HSE12 run on tetragonal U2Pd2Sn (P4/mbm) finished: D(E) averaged from about 0.2 eV below to about 0.2 eV above E_F = 0.496 states/eV per atom, spin polarization P close to the Fermi level = 8.11 %, largest atomic spin magnetic moment = 1.998 Bohr magnetons [observed: ordered moment 2 μB (for U, give or take 0.1, at 10 K, by neutron diffraction)]
PBEsol run on tetragonal Mo3Cr2 (P4/mmm) finished: D(E) averaged from about 0.2 eV below to about 0.2 eV above E_F = 0.646 states/eV per atom
PBEsol run on hexagonal NbMnC (P-62m) finished: D(E) averaged from about 0.2 eV below to about 0.2 eV above E_F = 0.579 states/eV per atom
r²SCAN+SOC run on orthorhombic SrCuSi2 (Cmcm) finished: D(E) averaged from about 0.2 eV below to about 0.2 eV above E_F = 0.319 states/eV per atom